DFT results

MS0 gives Sc$_{6}$ZrSnO$_{2}$ (Cm, No. 8) a V/N of 19 Å³ per atom.
PBEsol predicts that Ag$_{7}$In (Fmmm, No. 69) has a V/N of 17 Å³ per atom.
When CrB (Cmcm) is measured, the volume is 8.55 Å³/atom (diffraction). HSE12s gives orthorhombic chromium monoboride a V/N of 8 Å³ per atom.
SevenNet-0+D3(BJ) (machine-learned potential) predicts that InAl$_{2}$Sb$_{3}$ (Imm2, No. 44) has a V/N of 31 Å³ per atom.
Experimentally, unstrained Y2SiO5 (C2/c) has a volume of 13.83 Å³/atom (diffraction). r²SCAN gives X2 phase YSO (biaxially strained by -1% in the (001) plane) a V/N of 13 Å³ per atom.
LDA predicts that Ca$_{6}$SnSiO$_{2}$ (P4/mmm, No. 123) has a V/N of 20 Å³ per atom.
PBEsol predicts that La$_{4}$GeSi$_{3}$ (Pmm2, No. 25) has a V/N of 25 Å³ per atom.
r²SCAN gives Zn$_{3}$MnO$_{4}$ (Pmmm, No. 47) a V/N of 10 Å³ per atom.
Measurements on unstrained CaAs (P-62m) find a volume of 26.39 Å³/atom (diffraction). PBEsol gives CaAs (P-62m, No. 189) ([0001] axis strained uniaxially by +0.5%) a V/N of 26 Å³ per atom.
HSE06 gives TaCo$_{2}$Ni (I-4m2, No. 119) a V/N of 13 Å³ per atom.
SevenNet-l3i5 (machine-learned potential) gives Ga$_{2}$Si$_{2}$O$_{7}$ (C2/m, No. 12) a V/N of 11 Å³ per atom.
r²SCAN gives VIrRhCo (Pmmm, No. 47) (under an applied pressure of 2 GPa) a V/N of 13 Å³ per atom.
EAM (force field) gives Fe$_{2}$PtPdNi$_{4}$ (Pmm2, No. 25) a V/N of 12 Å³ per atom.
r²SCAN predicts that RhCu$_{7}$ (Fm-3m, No. 225) (biaxially strained by +1% in the (001) plane) has a V/N of 12 Å³ per atom.
HSE06 gives YPdAs$_{2}$ (P4/nmm, No. 129) a V/N of 19 Å³ per atom.
r2SCAN+D3(BJ) gives C4H10N2S4 (P21/c) (at 6 GPa) (remark: doubtful: the k-mesh, or the interpolation on it, may be too coarse) a V/N of 9 Å³ per atom.
MS-B86bl predicts that TiPtGa (P6$_{3}$/mmc, No. 194) has a V/N of 15 Å³ per atom.
When unstrained Bi2O3 (P-421c) is measured, the volume is 16.91 Å³/atom (diffraction). PBEsol gives bismuth(III) oxide (P31c, No. 159) (biaxially strained by -3.6% in the (0001) plane) a V/N of 14 Å³ per atom.
PBEsol predicts that MgRh2CoC (P4/mmm) has a V/N of 12 Å³ per atom.
MACE-MPA-0 (machine-learned potential) predicts that Y$_{3}$AlO$_{6}$ (R3, No. 146) has a V/N of 13 Å³ per atom.
PET-MAD-S 1.6 (machine-learned potential) predicts that ZrIrPb (P-62m, No. 189) has a V/N of 20 Å³ per atom.
PBEsol predicts that KTlInTiCl6 (R3) (-1% biaxial strain in the (11-20) plane) has a V/N of 28 Å³ per atom.
PBEsol gives Mg$_{3}$Y$_{3}$Au$_{2}$Cu (P-62m, No. 189) (biaxially strained by +2.4% in the (11-20) plane) a V/N of 22 Å³ per atom.
PBEsol predicts that La2SmAg (I4/mmm) (remark: not the ground state) has a V/N of 30 Å³ per atom.